DFT results

* cubic ordered HfZrMo0.75W0.25Ir in P-43m, #215: hybrid DFT (HSE06) average volume per atom 17.6 Å3/atom
* trigonal MoSrTeO6 in P312, #149: DFT (r2SCAN) harmonic mean of the directional hole effective masses 1.506 m0
* VPd2 in Immm, +2% biaxial strain in the (010) plane, other dimensions held: MEAM (force field) ΔE vs. the undeformed cell 15.37 meV/atom, average in-plane normal stress (+ tensile, − compressive) 8.068 GPa
* TaPd8 in I4/mmm: DFT (r2SCAN) K0 199 GPa
* Fe5Al4Ge in P4/mmm: DFT (PBEsol) DOS near EF (about ±0.2 eV) 0.989 states/eV per atom, spin polarization P close to the Fermi level -57.92 %, shear modulus (VRH average) 112.8 GPa, aggregate Young's modulus Y (VRH) 283.9 GPa, elastic tensor component C11 302.9 GPa, elastic tensor component C12 146.8 GPa
* rhombohedral CuRu3Y2 in R-3m, #166: SCAN (remark: doubtful: it includes the strain energy of another functional's geometry) ΔEf -0.33 eV/atom
* Y2Au3Si in Pmm2: DFT (r2SCAN) DOS near EF (about ±0.2 eV) 0.412 states/eV per atom
* tetragonal GaHgSe2 in I4/mcm, #140: GAM average volume per atom 29.4 Å3/atom
* tetragonal In5Ti4Sc in P4/mmm, #123: PET-OMat-S (machine-learned potential) lowest optical phonon frequency at Γ (imaginary shown as negative) 48.02 1/cm
* monoclinic ordered TiS0.8Se1.2 in Cm, #8, Cm order with 50% unlike pairs: r2SCAN+D3(BJ) DOS near EF (about ±0.4 eV) 0.259 states/eV per atom, E − E(C2/m order, 53% unlike pairs) 0.978 meV/atom
* rhombohedral Ga2S2Te in R-3m, #166, -2% biaxial strain in the (0001) plane: HSE06+D3(BJ) theoretical Eg 0.00 eV
* cubic PdTe in Fm-3m, #225, +1% biaxial strain in the (001) plane: DFT (r2SCAN) average volume per atom 21.9 Å3/atom [experiment: unstrained PdTe (P63/mmc): volume 21.17 Å³/atom (diffraction)]